{"compound": "nickel oxide", "space_group": "Fm-3m, cubic", "system": "structure optimized with r2SCAN+U", "experiment": "band gap = 4.2 eV (probably from optical gap)", "method": "LC-ωPBE", "computed band gap [eV]": 9.64}
{"compound": "InSb2Se4Br", "space_group": "C2/m, monoclinic", "method": "r2SCAN+rVV10", "binding energy per atom relative to free atoms [eV/atom]": 3.07}
{"compound": "half-Heusler lithium zinc phosphide", "experiment": "volume = 16.08 Å³/atom (diffraction)", "method": "HSE06+D3", "cell volume per atom [Å^3/atom]": 14.8}
{"compound": "cubic double perovskite barium yttrium tantalate", "method": "GGA-PBEsol", "remark": "of the electrons alone, at long wavelengths", "refr. index": 2.16, "birefringence": 0.000}
{"compound": "brucite (magnesium hydroxide)", "experiment": "bulk modulus = 41.5 GPa (brucite, 298 K)", "method": "vdW-DF3-opt2, Reuss's bound, as under hydrostatic pressure", "bulk modulus B_0 [GPa]": 48}
{"compound": "tetragonal iron selenide", "method": "revTPSS", "spin moment at the Fe site [μB]": 2.15}
{"compound": "thiospinel CuV2S4", "method": "rev-vdW-DF2", "spin moment at the Cu site [μB]": 0.00, "spin moment at the V site [μB]": 1.08}
{"compound": "Nb5Si3", "space_group": "I4/mcm", "experiment": "formation enthalpy = -452.2 kJ/mol", "method": "r2SCAN+D3", "ΔE_f [eV/atom]": -0.77}
{"compound": "normal spinel magnesium aluminate", "system": "using the r²SCAN-relaxed structure", "method": "QSGW", "computed band gap [eV]": 10.26}
{"compound": "Zn2In2S5", "space_group": "R3m, rhombohedral", "experiment": "a = 3.85, c = 46.27 Å (IIIa, 300 K)", "method": "r2SCANh", "a [Å]": 3.880, "c-axis lattice parameter [Å]": 45.679}
{"compound": "gold", "experiment": "volume = 16.88 Å³/atom (293 K, diffraction)", "method": "r2SCAN+D3", "cell volume per atom [Å^3/atom]": 17.2}
{"compound": "alpha-SnS", "space_group": "Pnma", "experiment": "band gap = 1.09 eV (300 K, indirect)", "method": "HSE06, corrected for spin-orbit coupling", "computed band gap [eV]": 1.31}
{"compound": "hexagonal close-packed magnesium", "experiment": "shear modulus = 17 GPa (298 K, annealed), Young's modulus = 45 GPa (soft), Poisson's ratio = 0.3 (acoustic wave velocities), C11 = 58.6 GPa (single crystal), C12 = 26 GPa (hcp, 298 K), C13 = 20.8 GPa (single crystal)", "method": "r2SCAN+rVV10", "isotropic shear modulus [GPa]": 22.6, "tensile modulus (isotropic) [GPa]": 57.0, "isotropic Poisson ratio ν": 0.264, "single-crystal elastic constant C11 [GPa]": 69.9, "single-crystal elastic constant C12 [GPa]": 30.1, "single-crystal elastic constant C13 [GPa]": 21.4}
{"compound": "cubic iron germanide", "experiment": "saturation moment per atom = 0.5 μB (cubic B20)", "method": "AM05", "magnetic moment per atom [μB per atom]": 0.51}
{"compound": "orthorhombic LuFeO3", "space_group": "Pnma, orthorhombic", "experiment": "saturation moment per atom = 0.0108 μB (orthoferrite, in a saturating field, weak ferromagnetic moment of canted antiferromagnet)", "method": "PBE0", "remark": "in its own antiferromagnetic order", "magnetic moment per atom [μB per atom]": 0.00}
{"compound": "In4(P2S6)3", "space_group": "P21/c, monoclinic", "experiment": "volume = 22.39 Å³/atom (diffraction)", "method": "BEEF-vdW", "cell volume per atom [Å^3/atom]": 24.9}